First-principles data

compound & space group & system & functional & remark & result & experimental value \\
\hline
PtNi₃Si₄ & Pm & - & DFT (PBE) & - & near-Fermi-level density of states (DOS, window half-width ≈ 0.2 eV) 0.308 states/eV per atom & - \\
LaMnPS & P4/nmm & - & DFT (LDA) & - & near-Fermi-level density of states (DOS, window half-width ≈ 0.2 eV) 0.666 states/eV per atom; spin polarization near the Fermi level -6.25 %; maximum site-projected spin moment 1.397 μB & - \\
yttrium monotelluride & P6̄m2 & - & DFT (PBE) & - & near-Fermi-level density of states (DOS, window half-width ≈ 0.2 eV) 1.358 states/eV per atom; mean Fermi speed 2.665 10⁵ m/s; G_Hill 34.84 GPa; E_VRH 87.54 GPa; elastic modulus C11 84.85 GPa; elastic modulus C12 40.15 GPa & - \\
hcp Ru & P63/mmc & - & DFT (PBE) & - & near-Fermi-level density of states (DOS, window half-width ≈ 0.2 eV) 0.814 states/eV per atom; mean Fermi speed 6.686 10⁵ m/s & - \\
PtCoAl₄ & I422 & - & DFT (PBE) & - & near-Fermi-level density of states (DOS, window half-width ≈ 0.2 eV) 0.553 states/eV per atom & - \\
β-tin & - & - & RPBE & - & near-Fermi-level density of states (DOS, window half-width ≈ 0.2 eV) 0.490 states/eV per atom; mean Fermi speed 12.60 10⁵ m/s & - \\
Mo₆CoIr & Pm3̄ & (111) plane strained biaxially by +1.5% & PW91 & - & near-Fermi-level density of states (DOS, window half-width ≈ 0.2 eV) 1.266 states/eV per atom; spin polarization near the Fermi level -10.85 %; maximum site-projected spin moment 1.176 μB & - \\
silver(II) oxide & P4₂/mmc & - & DFT (PBE) & - & near-Fermi-level density of states (DOS, window half-width ≈ 0.2 eV) 0.439 states/eV per atom; mean Fermi speed 3.573 10⁵ m/s & - \\
antiperovskite Sc₃BPb & - & shear strain of +3% between the [110] and [001] directions & DFT (PBE) & - & near-Fermi-level density of states (DOS, window half-width ≈ 0.2 eV) 0.277 states/eV per atom; total energy per atom referenced to zero strain 3.400 meV/atom; stress in shear 1.763 GPa & - \\
Nb₃VCN₃ & Pmm2 & uniaxial strain ∥ [010]: +2% & DFT (PBE) & - & near-Fermi-level density of states (DOS, window half-width ≈ 0.2 eV) 0.571 states/eV per atom; total energy per atom referenced to zero strain 6.794 meV/atom; axial stress under uniaxial loading (tensile positive) 10.51 GPa & - \\
NiAs-type molybdenum mononitride & - & uniaxial strain ∥ [0001]: -4.5% & DFT (PBE) & - & near-Fermi-level density of states (DOS, window half-width ≈ 0.2 eV) 0.459 states/eV per atom; mean Fermi speed 6.799 10⁵ m/s; total energy per atom referenced to zero strain 43.40 meV/atom; axial stress under uniaxial loading (tensile positive) -30.26 GPa & - \\
B2 NiAl & Pm-3m & +1% uniaxial strain along [111] & DFT (r2SCAN) & - & near-Fermi-level density of states (DOS, window half-width ≈ 0.2 eV) 0.394 states/eV per atom; mean Fermi speed 7.473 10⁵ m/s & - \\
HoBi & Fm-3m & - & DFT (PBE) & not the ground state & near-Fermi-level density of states (DOS, window half-width ≈ 0.2 eV) 8.893 states/eV per atom; mean Fermi speed 0.339 10⁵ m/s; spin polarization near the Fermi level -96.18 %; maximum site-projected spin moment 3.624 μB & ordered moment = 10.3 μB (tetragonally distorted rock-salt, antiferromagnetic, single crystal, for Ho, single-crystal neutron diffraction refinement) \\
NbTeF₂ & P4/mmm & (001) plane strained biaxially by +1.2% & DFT (LDA) & - & near-Fermi-level density of states (DOS, window half-width ≈ 0.2 eV) 0.545 states/eV per atom; mean Fermi speed 4.792 10⁵ m/s; total energy per atom referenced to zero strain 4.434 meV/atom; mean in-plane stress σ∥ (positive = tensile) 2.938 GPa & - \\
InAlNSb & R3m & (0001) plane strained biaxially by -2% & DFT (LDA) & - & near-Fermi-level density of states (DOS, window half-width ≈ 0.2 eV) 0.295 states/eV per atom; mean in-plane stress σ∥ (positive = tensile) -2.308 GPa & - \\
Cd₂BiNTe₆ & P31m & - & DFT (PBE) & - & near-Fermi-level density of states (DOS, window half-width ≈ 0.2 eV) 0.483 states/eV per atom & - \\